Calculations on Cu₃SiO₄ (#67) with r2SCAN+U yield a volume of 12.6 Å³/atom.
Calculations on CdGaPS (#160) with r²SCAN yield a volume of 22.5 Å³/atom.
Calculations on HfMoSb4 (Cm) with PBE0 yield a volume of 22.6 Å³/atom.
Experimentally, KSbO3 (R-3) has a volume of 15.11 Å³/atom (diffraction). Calculations on KSbO₃ (#148) with r2SCAN+rVV10 yield a volume of 15.2 Å³/atom.
Calculations on Ti3ON (R3c) with r²SCAN yield a volume of 11.1 Å³/atom.
Calculations on Ag₂ZrTeO₆ (#146) with r²SCAN yield a volume of 13.9 Å³/atom.
Calculations on bismuth scandium selenide (BiScSe₃) (#62) with rev-vdW-DF2 yield a volume of 26.6 Å³/atom.
Calculations on manganese cobalt gallium silicide (Mn₄Co₈GaSi₃) (#166) with r²SCAN yield a volume of 11.0 Å³/atom.
Experimentally, FeC2O4·2H2O (C2/c) has a volume of 9.97 Å³/atom (293 K, diffraction). With r²SCAN, we obtain for alpha-FeC₂O₄·2H₂O a volume of 9.7 Å³/atom.
With r²SCAN, we obtain for manganese boride (Mn₃B₂) (#127) a volume of 8.8 Å³/atom.
With r2SCAN+rVV10, we obtain for sodium osmium oxide (Na₂OsO₄) (#189) a volume of 11.5 Å³/atom.
As measured, MnNi3 (Pm-3m) has a volume of 11.60 Å³/atom (diffraction). Calculations on intermetallic MnNi₃ (#139) with r²SCAN yield a volume of 11.2 Å³/atom.
With r²SCAN, we obtain for intermetallic Nb₃Fe₈Al (#156) a volume of 13.4 Å³/atom.
Calculations on Ra4Ta4O11 (P4/mmm) with r²SCAN yield a volume of 14.9 Å³/atom.
With r²SCAN, we obtain for Sr₂O(CN₂) (#166) a volume of 16.9 Å³/atom.
Calculations on silver selenide (Ag₈Se) (#65) with r²SCAN yield a volume of 18.7 Å³/atom.
Measurements on PbZnF6 (R-3) find a volume of 13.86 Å³/atom (diffraction). Calculations on lead zinc fluoride (PbZnF₆) (#148) with r²SCAN yield a volume of 13.8 Å³/atom.
Calculations on spinel CdFe₂O₄ with r2SCAN+U yield a volume of 11.9 Å³/atom.
With r²SCAN, we obtain for Cd2OTe (I-42d) a volume of 23.8 Å³/atom.
With r²SCAN, we obtain for Ba₂O(SeO₄) (#12) a volume of 18.7 Å³/atom.
With r²SCAN, we obtain for zinc manganese selenide (ZnMnSe₂) (#160) a volume of 23.9 Å³/atom.
Calculations on titanium gallium antimonide (Ti₅GaSb₃) (#193) with r²SCAN yield a volume of 17.8 Å³/atom.
Calculations on Li₂TiTeO₆ (#34) with r²SCAN yield a volume of 10.4 Å³/atom.
As measured, Al2Se3 (Cc) has a volume of 24.63 Å³/atom (diffraction). Calculations on Al2Se3 (Cc) with r2SCAN+rVV10 yield a volume of 24.8 Å³/atom.
Calculations on intermetallic ScIr₂Sn₂ (#59) with r²SCAN yield a volume of 19.3 Å³/atom.
With r2SCAN+U, we obtain for LiV4O5F7 (P1) a volume of 11.5 Å³/atom.
In the lab, KAuF4 (I4/mcm) shows a volume of 17.01 Å³/atom (diffraction). Calculations on potassium gold fluoride (KAuF₄) (#140) with r²SCAN yield a volume of 17.0 Å³/atom.
With r2SCAN+U, we obtain for Fe11O12 (P-1) a volume of 10.3 Å³/atom.
With r²SCAN, we obtain for LaMgCu2 (P63/mmc) a volume of 20.9 Å³/atom.
Calculations on CuGa₂AsTe₂ (#119) with r²SCAN yield a volume of 25.7 Å³/atom.
Experimentally, ErCrO3 (Pnma) has a volume of 10.83 Å³/atom (diffraction). With r2SCAN+U, we obtain for orthorhombic ErCrO₃ a volume of 10.7 Å³/atom.
With HSE06, we obtain for calcium manganese tin oxide (CaMn₂SnO₆) (#146) a volume of 11.6 Å³/atom.